Computed values

crystal  space group  case  functional  remark  result  experimental value
MgBeZn$_{2}$Se$_{4}$  No. 40  -  PBEsol  -  directionally averaged hole effective mass (harmonic mean) 0.333 m0; relative energy E$_{rel}$ (reference: I$\bar{4}$2m ordering) 12.83 meV/atom  -
VMn2Si  P4/mmm  +1.5% biaxial strain in the (001) plane  PBEsol  -  orbital moment m$_{orb}$ of the most strongly magnetic element 0.012 μ_B; elastic strain energy 6.668 meV/atom; mean in-plane stress σ$_{∥}$ (positive = tensile) 6.601 GPa  -
CrWN$_{2}$  No. 8  (001)-plane biaxial strain: -2.25%, cell clamped out of plane  r2SCAN  -  calculated electronic band gap 0.0 eV  -
PdTe$_{5}$  No. 12  -  PBEsol  -  E$_{f}$ -0.2 eV/atom  -
Na$_{3}$CaYS$_{4}$  No. 215  -  PET-OMat-S (machine-learned potential)  -  E$_{f}$ -1.4 eV/atom  -
Hf5Mn4Fe  P4/mmm  -  LDA  doubtful  Hill-averaged shear modulus G$_{H}$ 75.57 GPa; isotropic Young's modulus in the Voigt–Reuss–Hill (VRH) scheme 200.6 GPa; elastic tensor component C$_{11}$ 346.6 GPa; elastic tensor component C$_{12}$ 114.1 GPa; elastic tensor component C$_{13}$ 118.0 GPa; elastic tensor component C$_{33}$ 349.9 GPa  -
MnFe$_{5}$Cd$_{4}$  No. 123  -  PBEsol  -  volume per atom 14 Å³/atom  -
MgCu$_{2}$WN$_{4}$  No. 121  -  r2SCAN  -  volume per atom 12 Å³/atom  -
Ti$_{2}$W$_{3}$Ni  No. 5  at 8 GPa  HSE06  -  volume per atom 15 Å³/atom  -
TiW2NiSi4  Pm  -  r2SCAN  -  D(E) averaged from about 0.2 eV below to about 0.2 eV above E$_{F}$ 0.611 states/eV per atom  -
Ru$_{3}$Rh$_{2}$Co$_{7}$  No. 156  -  PET-OMat-S (machine-learned potential)  -  volume per atom 12 Å³/atom  -
thiourea phase I (CH$_{4}$N$_{2}$S)  -  -  TASK  -  CBM effective mass 2.56 m0  -
ordered Mg$_{0.625}$Cd$_{0.375}$  No. 65  -  MACE-MPA-0 (machine-learned potential)  -  bulk modulus B 36 GPa  -
Fe$_{11}$Si$_{5}$  No. 221  -  r2SCAN  -  magnetic moment per atom 1.0 μB per atom  -
C$_{2}$Si$_{3}$  No. 74  at 3 GPa  GFN1-xTB (tight binding)  doubtful: it relaxed to a cell whose proportions differ from the given one's by over 8%  volume per atom 13 Å³/atom  -
BaGa$_{2}$B$_{2}$O$_{7}$  No. 155  -  SCAN0  -  calculated electronic band gap 6.7 eV  -
CaEu$_{2}$Al$_{6}$Ge$_{6}$  No. 162  -3% equibiaxial strain in (0001)  PBEsol  -  volume per atom 20 Å³/atom  -
TaMoSi$_{2}$C$_{4}$  No. 156  ordering with P3m1 symmetry, 10% of pairs unlike  HSE06  doubtful: it includes the strain energy of another functional's geometry  E$_{f}$ 0.1 eV/atom  -
Cs$_{2}$RbCuF$_{6}$  No. 225  -  r2SCAN  -  magnetic moment per atom 0.2 μB per atom  -
VMoCo$_{8}$  No. 83  -  SevenNet-0 (machine-learned potential)  -  E$_{f}$ -0.1 eV/atom  -
monoclinic NbTe$_{2}$  No. 12  -  HSE06+D3(BJ)  -  calculated electronic band gap 0.0 eV  band gap 0 eV (a metal, no gap)
C$_{4}$Cl$_{4}$S$_{3}$  No. 2  -  HSE06+D3  -  first-shell Cl bond distance (max.) 2.036 Å  -
Ba$_{4}$Bi$_{2}$Se  No. 139  -  MACE-MPA-0+D3(BJ) (machine-learned potential)  -  volume per atom 47 Å³/atom  -
Zr$_{3}$Pt$_{4}$As$_{4}$  No. 121  -  r2SCAN  -  volume per atom 21 Å³/atom  -